First-principles data

fluorite-type PtSn2
functional: rSCAN
average volume per atom: 22.7 A^3/atom
observed: volume 22.25 Å³/atom (diffraction)

CePtSi2 (space group Cmcm), (100) biaxial strain, ε = +1%
functional: CHGNet 0.3.0 (machine-learned potential)
average volume per atom: 18.8 A^3/atom
observed: unstrained CePtSi2 (Cmcm): volume 18.99 Å³/atom (diffraction)

zeta′-Au5Sn, (10-10) biaxial strain, ε = -0.8%
functional: GGA-PBEsol
near-Fermi-level density of states (DOS, window half-width ≈ 0.2 eV): 0.279 states/eV per atom
mean in-plane normal stress in the tension-positive convention: -0.990 GPa

ThPt2Ge2 (space group P4/nmm), (001) biaxial strain, ε = +2%
functional: AM05
near-Fermi-level density of states (DOS, window half-width ≈ 0.2 eV): 0.423 states/eV per atom

LaSc2S4I (space group P4/mmm), -3% uniaxial strain along [100]
functional: GGA-PBEsol
total energy per atom referenced to zero strain: 3.934 meV/atom
uniaxial stress (+ tensile, − compressive): -1.302 GPa

Zn2As3I (space group C2/c), -1.5% [010] uniaxial strain
functional: PBE+D3
average volume per atom: 23.6 A^3/atom

In2BAlN4 (space group I-42m)
functional: GGA-PBE
average volume per atom: 11.5 A^3/atom

La2FeAlO6 (space group R-3)
functional: TPSS
remark: doubtful: it includes the strain energy of another functional's geometry
E_form: -2.91 eV/atom

Au3Ag2Sn (space group C2/m), (001) in-plane biaxial strain of +2.4%, no out-of-plane cell relaxation
functional: GGA-PBEsol
mean NN distance: 2.846 Å
min. Au–1NN distance: 2.825 Å
longest Au–neighbour distance in the first coordination sphere: 3.141 Å

ordered NaTa0.5Nb0.5O3 (space group Amm2), +0.8% [010] uniaxial strain
functional: GGA-PBE
theoretical energy band gap: 2.30 eV

YInAl2O6 (space group R32)
functional: rSCAN
theoretical Eg (direct): 2.959 eV

tin(II) telluride (space group Fm-3m), cell parameters taken from GeTe
functional: GGA-PBE
Hill-averaged shear modulus GH: 33.21 GPa
VRH Young's modulus: 88.48 GPa
c11: 239.4 GPa
c12: 12.14 GPa
c44: 9.63 GPa
ν_VRH: 0.332
observed: unstrained SnTe (Fm-3m): shear modulus 19.7 GPa (ultrasonic pulse echo), Young's modulus 51.2 GPa (ultrasonic pulse echo), C44 11.72 GPa (298 K), Poisson's ratio 0.267 (isotropic average of measured elastic constants); unstrained SnTe (cubic, Fm-3m): C11 109.3 GPa (293 K), C12 2.1 GPa (293 K)

half-Heusler HfNiSi, (001) biaxial strain, ε = -2.25%
functional: rSCAN
remark: without LO-TO splitting
highest optical phonon frequency at Γ: 340 1/cm

Ta4Co7Cu (space group C2/m)
functional: AM05
E_form: -0.23 eV/atom

MnNiPI (space group P3m1)
functional: GGA-PBEsol
magnetic moment: 0.76 μ_B/atom

CuBiOTe (space group P4/nmm), (001) biaxial strain, ε = +1%
functional: MACE-MPA-0 (machine-learned potential)
total energy per atom referenced to zero strain: 1.344 meV/atom
mean in-plane normal stress in the tension-positive convention: 1.044 GPa

HfTaCN (space group P3m1)
functional: GGA-PBE
average volume per atom: 11.9 A^3/atom

LiNiGaF6 (space group P-31c)
functional: PBE+U
highest spin moment of any atom: 1.860 Bohr magnetons

RhCo (space group P3m1)
functional: GGA-PBEsol
average volume per atom: 12.1 A^3/atom

In2GaPAs2 (space group P3m1), +3% [0001] uniaxial strain, lateral dimensions fixed
functional: HSEsol
theoretical energy band gap: 0.37 eV

Fe6CuSn4 (space group R-3m), external pressure of 10 GPa
functional: PET-OMat-S (machine-learned potential)
average volume per atom: 14.5 A^3/atom

antiperovskite CdCNi3 (space group Pm-3m)
functional: r²SCAN
near-Fermi-level density of states (DOS, window half-width ≈ 0.2 eV): 0.793 states/eV per atom

ordered Si2.5Ge0.5C2 (space group Imm2)
functional: PET-MAD-S 1.6 (machine-learned potential)
average volume per atom: 11.9 A^3/atom

ordered Al0.2Ga0.8As (space group R3m)
functional: GFN1-xTB (tight binding)
bulk modulus: 57 GPa

ordered NaZnAs0.25P0.75 (space group P-43m)
functional: GGA-PBEsol
remark: doubtful: it includes the strain energy of another functional's geometry
E_form: -0.22 eV/atom

zinc-blende beryllium selenide
functional: r²SCANh
theoretical energy band gap: 3.63 eV
observed: band gap 4.2 eV

TiHfCN (space group R3m), +3% [0001] uniaxial strain, lateral dimensions fixed
functional: GGA-PBE
near-Fermi-level density of states (DOS, window half-width ≈ 0.2 eV): 0.323 states/eV per atom
avg. Fermi velocity vF: 6.277 10⁵ m/s
total energy per atom referenced to zero strain: 14.53 meV/atom
uniaxial stress (+ tensile, − compressive): 13.71 GPa

TiTaNbCo9 (space group P4mm)
functional: GGA-PBE
average volume per atom: 11.8 A^3/atom

GaB3P4 (space group P-43m)
functional: GGA-PBEsol
ν_VRH: 0.182
empirical Vickers hardness estimate: 16.98 GPa
longitudinal wave velocity of the polycrystalline aggregate: 9.120 km s⁻¹
shear sound speed (polycrystalline): 5.687 km s⁻¹
elastic Debye temperature θD: 783.5 K

YNbO4 (space group Cmmm)
functional: GGA-PBEsol
theoretical energy band gap: 2.22 eV
observed: YNbO4 (C2/c): optical gap 4.4 eV (at an unstated temperature, from Tauc plots of transmittance, on a single crystal)

Na2GeO3 (space group Cmc21), +3% biaxial strain in the (001) plane, other dimensions held
functional: PET-OMat-S (machine-learned potential)
total energy per atom referenced to zero strain: 10.30 meV/atom
mean in-plane normal stress in the tension-positive convention: 3.482 GPa

ordered Ba0.5Sr0.5TiO3 (space group Pm), +0.75% [010] uniaxial strain
functional: GGA-PBEsol
remark: doubtful: the cells may differ in a second way, such as a distortion that only some of them made, so their differences needn't come from the stated change
unit-cell parameter a: 3.958 Å
lattice parameter c: 3.930 Å
mean NN distance: 2.084 Å
min. Ti–1NN distance: 1.880 Å
longest Ti–neighbour distance in the first coordination sphere: 2.078 Å
average transverse strain: -0.303 %